- Au (Fm-3m): EAM (force field) arithmetic mean of the Voigt and Reuss shear moduli 30.60 GPa, Hill Young's modulus EH 86.87 GPa, C11 202.4 GPa, C12 169.4 GPa, C44 46.19 GPa, Poisson's ratio νH in the Hill approximation 0.420; vs experiment: shear modulus 28.2 GPa (polycrystal), Young's modulus 80 GPa (fcc, 293 K), C11 194 GPa (single crystal), C12 161 GPa, C44 42 GPa (cubic, single crystal, 296.5 K), Poisson's ratio 0.42 (fcc)
- Cd4Zn4STe7 (Cm): MACE-MPA-0+D3(BJ) (machine-learned potential) arithmetic mean of the Voigt and Reuss shear moduli 15.23 GPa, Hill Young's modulus EH 41.06 GPa
- Ba2AlTaO6 (barium aluminum tantalate) (Fm-3m), relaxed from Fm-3m: LDA arithmetic mean of the Voigt and Reuss shear moduli 112.7 GPa, Hill Young's modulus EH 282.5 GPa, C11 301.4 GPa, C12 136.0 GPa, C44 138.6 GPa
- Ga5Al2P2As5 (R3m): PET-MAD-S 1.6+D3(BJ) (machine-learned potential) arithmetic mean of the Voigt and Reuss shear moduli 42.74 GPa, Hill Young's modulus EH 106.8 GPa
- HfTaGe2 (P4/mmm): MACE-MPA-0 (machine-learned potential) arithmetic mean of the Voigt and Reuss shear moduli 49.93 GPa, Hill Young's modulus EH 133.0 GPa, C11 198.2 GPa, C12 150.0 GPa, C13 46.44 GPa, C33 303.0 GPa
- InLiO (P4/mmm): SevenNet-l3i5 (machine-learned potential) arithmetic mean of the Voigt and Reuss shear moduli 51.64 GPa, Hill Young's modulus EH 128.8 GPa, C11 174.4 GPa, C12 20.92 GPa, C13 25.66 GPa, C33 295.2 GPa
- Co3Fe (C2/m): EAM (force field) arithmetic mean of the Voigt and Reuss shear moduli 51.53 GPa, Hill Young's modulus EH 139.9 GPa, Poisson's ratio νH in the Hill approximation 0.358, longitudinal sound speed in the polycrystalline material 5.197 km s⁻¹, polycrystalline shear wave velocity 2.446 km s⁻¹, Debye characteristic temperature from elastic data 366.2 K
- Ga2AlSb3 (P3m1): PET-MAD-S 1.6 (machine-learned potential) arithmetic mean of the Voigt and Reuss shear moduli 27.33 GPa, Hill Young's modulus EH 69.27 GPa, C11 91.60 GPa, C12 31.20 GPa, C13 25.78 GPa, C33 97.64 GPa
- CdHgTe2 (P-4m2): PET-MAD-S 1.6 (machine-learned potential) arithmetic mean of the Voigt and Reuss shear moduli 9.30 GPa, Hill Young's modulus EH 25.80 GPa, C11 56.29 GPa, C12 23.56 GPa, C13 35.12 GPa, C33 44.33 GPa
- L12 Pd3Fe: EAM (force field) arithmetic mean of the Voigt and Reuss shear moduli 58.64 GPa, Hill Young's modulus EH 160.0 GPa, C11 242.2 GPa, C12 174.0 GPa, C44 84.29 GPa, Poisson's ratio νH in the Hill approximation 0.364; vs experiment: C11 206 GPa (L12 ordered (Cu3Au type), 80 K), C44 90 GPa (L12 ordered (Cu3Au type), 80 K)
- SnSi3C4 (Pmm2): GFN1-xTB (tight binding) arithmetic mean of the Voigt and Reuss shear moduli 117.9 GPa, Hill Young's modulus EH 293.6 GPa, Poisson's ratio νH in the Hill approximation 0.246, estimated Vickers hardness (empirical correlation) 17.80 GPa, longitudinal sound speed in the polycrystalline material 8.859 km s⁻¹
- KSnP (P63mc): PET-OMAD-S+D3(BJ) (machine-learned potential) arithmetic mean of the Voigt and Reuss shear moduli 18.57 GPa, Hill Young's modulus EH 47.19 GPa, C11 61.25 GPa, C12 25.00 GPa, C13 23.61 GPa, C33 45.14 GPa
- GaAlN2 (P3m1): PBE arithmetic mean of the Voigt and Reuss shear moduli 112.0 GPa, Hill Young's modulus EH 279.2 GPa, C11 348.9 GPa, C12 119.8 GPa, C13 86.45 GPa
- As2Si3O9 (P63/m): MACE-MPA-0+D3(BJ) (machine-learned potential) arithmetic mean of the Voigt and Reuss shear moduli 29.07 GPa, Hill Young's modulus EH 68.90 GPa, C11 110.9 GPa, C12 3.81 GPa, C13 20.96 GPa, C33 40.44 GPa
- B2 AuY (Pm-3m): PET-OMat-S (machine-learned potential) arithmetic mean of the Voigt and Reuss shear moduli 26.44 GPa, Hill Young's modulus EH 71.58 GPa, C11 111.4 GPa, C12 66.68 GPa, C44 29.57 GPa, Poisson's ratio νH in the Hill approximation 0.354
- NbAg (Cmmm), at the lattice parameters of MoAg: MACE-MPA-0 (machine-learned potential) arithmetic mean of the Voigt and Reuss shear moduli 40.44 GPa, Hill Young's modulus EH 114.2 GPa
- ZrTaSi2 (P21/m): PET-OMat-S (machine-learned potential) arithmetic mean of the Voigt and Reuss shear moduli 99.09 GPa, Hill Young's modulus EH 248.3 GPa
- CuNi2O3 (Cmmm): MACE-MPA-0 (machine-learned potential) arithmetic mean of the Voigt and Reuss shear moduli 91.99 GPa, Hill Young's modulus EH 239.3 GPa, Poisson's ratio νH in the Hill approximation 0.301, longitudinal sound speed in the polycrystalline material 6.968 km s⁻¹, polycrystalline shear wave velocity 3.719 km s⁻¹, Debye characteristic temperature from elastic data 583.5 K
- simple cubic germanium: GFN1-xTB (tight binding) arithmetic mean of the Voigt and Reuss shear moduli 28.68 GPa, Hill Young's modulus EH 78.52 GPa, C11 150.8 GPa, C12 74.27 GPa, C44 23.63 GPa; vs experiment: Ge (Fd-3m): shear modulus 54.8 GPa, Young's modulus 132 GPa
- GeSiS2Se2 (C2): LDA arithmetic mean of the Voigt and Reuss shear moduli 16.10 GPa, Hill Young's modulus EH 40.06 GPa, Poisson's ratio νH in the Hill approximation 0.244, longitudinal sound speed in the polycrystalline material 3.517 km s⁻¹, polycrystalline shear wave velocity 2.046 km s⁻¹
- PdCoSe2 (R-3m): PET-OMat-S (machine-learned potential) arithmetic mean of the Voigt and Reuss shear moduli 26.46 GPa, Hill Young's modulus EH 71.91 GPa, C11 89.33 GPa, C12 54.97 GPa, C13 79.86 GPa, C33 274.8 GPa
- TiVC (R3m): MACE-MPA-0 (machine-learned potential) arithmetic mean of the Voigt and Reuss shear moduli 33.70 GPa, Hill Young's modulus EH 94.95 GPa, C11 305.1 GPa, C12 122.7 GPa, C13 112.8 GPa, C33 259.0 GPa
- Ca3AsN (Pm-3m): PBEsol arithmetic mean of the Voigt and Reuss shear moduli 55.52 GPa, Hill Young's modulus EH 129.9 GPa, C11 151.8 GPa, C12 22.32 GPa, C44 50.11 GPa
- Cd2SeTe (R3m): PBEsol arithmetic mean of the Voigt and Reuss shear moduli 13.11 GPa, Hill Young's modulus EH 35.87 GPa, C11 68.17 GPa, C12 36.63 GPa, C13 32.39 GPa
- LaYAl2O6 (P4/mmm): PBEsol arithmetic mean of the Voigt and Reuss shear moduli 141.0 GPa, Hill Young's modulus EH 345.7 GPa, C11 373.1 GPa, C12 133.4 GPa, C13 125.8 GPa
- Tl2LiInCl6 (P4/mmm): PET-OMat-S (machine-learned potential) arithmetic mean of the Voigt and Reuss shear moduli 9.07 GPa, Hill Young's modulus EH 23.57 GPa, C11 52.45 GPa, C12 13.81 GPa, C13 9.40 GPa, C33 22.39 GPa
- Co4Mn3Al (Im-3m): MACE-MPA-0 (machine-learned potential) arithmetic mean of the Voigt and Reuss shear moduli 105.6 GPa, Hill Young's modulus EH 266.1 GPa, C11 272.6 GPa, C12 140.7 GPa, C44 144.7 GPa
- Sr2HfRuO6 (C2/m): MACE-MPA-0 (machine-learned potential) arithmetic mean of the Voigt and Reuss shear moduli 53.47 GPa, Hill Young's modulus EH 144.0 GPa, Poisson's ratio νH in the Hill approximation 0.347, longitudinal sound speed in the polycrystalline material 5.753 km s⁻¹, polycrystalline shear wave velocity 2.785 km s⁻¹, Debye characteristic temperature from elastic data 393.6 K
- L12 Fe3Pt: SevenNet-0 (machine-learned potential) arithmetic mean of the Voigt and Reuss shear moduli 29.44 GPa, Hill Young's modulus EH 83.11 GPa, C11 164.2 GPa, C12 153.0 GPa, C44 73.38 GPa, Poisson's ratio νH in the Hill approximation 0.412
- Ag3Pd3AuSb (Pmmm): PET-OMAD-S (machine-learned potential) arithmetic mean of the Voigt and Reuss shear moduli 41.49 GPa, Hill Young's modulus EH 113.5 GPa
- GaAlAs2 (P3m1): PET-OMat-S (machine-learned potential) arithmetic mean of the Voigt and Reuss shear moduli 39.22 GPa, Hill Young's modulus EH 97.47 GPa, total-energy difference E − E_Pmc21 -0.56 meV/atom
- CoCuIr4O8 (F-43m): MACE-MPA-0 (machine-learned potential) arithmetic mean of the Voigt and Reuss shear moduli 3.94 GPa, Hill Young's modulus EH 11.71 GPa, C11 148.3 GPa, C12 144.8 GPa, C44 6.69 GPa, Poisson's ratio νH in the Hill approximation 0.487